Calculated properties

At the PBE level, monoclinic SnGeSi (space group #8) (+0.8% equibiaxial strain in (100)) shows a volume of 26.7 Å³/atom.

In experiments on InN (P63mc), the volume is 15.39 Å³/atom (diffraction). At the rev-vdW-DF2 level, rock-salt InN (space group Fm-3m) shows a volume of 12.8 Å³/atom.

According to PET-OMat-S (machine-learned potential), orthorhombic ordered In0.5Al0.5P0.5Sb0.5 (space group #25) (ε_biax = +2% in the (001) plane, all other strains zero) has an energy relative to the unstrained cell of 8.158 meV/atom and a mean in-plane stress, positive in tension of 2.230 GPa.

According to PET-OMAD-S+D3(BJ) (machine-learned potential), rhombohedral InSbSe3 (space group #160) (remark: without LO-TO splitting) has a highest zone-center phonon frequency of 212 cm-1.

According to Stillinger-Weber (force field), trigonal ordered CdS0.25Se0.5Te0.25 (space group #156) has an elastic constant C44 of 26.91 GPa, a Poisson's ratio (Hill average) of 0.265, a longitudinal speed of sound in a polycrystal of 3.975 km/s, a transverse speed of sound in a polycrystal of 2.247 km/s and an elastic Debye temperature of 243.9 K.

According to PBE0@PBE, a nanosheet of ordered Ga0.5Al0.5Te (in-plane strain: -0.8%, biaxial) (remark: doubtful) has an electron affinity of 3.05 eV.

According to r2SCAN, A15 V3Ge (space group Pm-3n) (+3% uniaxial strain along [111], other dimensions held) has a mean distance to the nearest neighbour of 2.464 Å, a shortest distance from V to its first shell of neighbours of 2.394 Å and a longest distance from V to its first shell of neighbours of 2.996 Å.

According to PBE+U, Lu3Gd2Tl3 (space group P63/mcm) has a lattice constant a of 8.998 Å and a lattice constant c of 6.582 Å.

According to MACE-MPA-0 (machine-learned potential), monoclinic ZrCu (space group #8) (-1.2% equibiaxial strain in (100)) has a volume of 17.7 Å³/atom.

At the PET-OMat-S+D3(BJ) (machine-learned potential) level, NbTi2VO8 (space group Cm) (remark: without LO-TO splitting) shows a highest zone-center phonon frequency of 850 cm-1.

According to r2SCAN, InGaAl4As6 (space group C222) (+2.4% biaxial strain in the (001) plane, other dimensions held) has a hole mass (harmonic mean over directions) of 0.201 m_e, an energy relative to the unstrained cell of 13.09 meV/atom and a mean in-plane stress, positive in tension of 3.536 GPa.

At the PBEsol level, tetragonal ZrO2 (pressure: 8 GPa) shows a lowest optical phonon at the zone centre (negative if imaginary) of 147.7 cm⁻¹.

According to GFN1-xTB (tight binding), trigonal PbSi5C6 (space group #156) has a lowest optical phonon at the zone centre (negative if imaginary) of 69.95 cm⁻¹.

At the PBE level, Ta2NbCo9 (space group P4/mmm) (-0.75% uniaxial strain along [110]) shows a calculated band gap of 0.00 eV.

According to RPBE, millerite (NiS) (-1% equibiaxial strain in (0001)) has a density of states within about 0.2 eV of the Fermi level of 0.454 states/eV per atom.

At the PBE+U level, hexagonal CrIr2Ba3O9 (space group #194) shows a volume of 13.8 Å³/atom.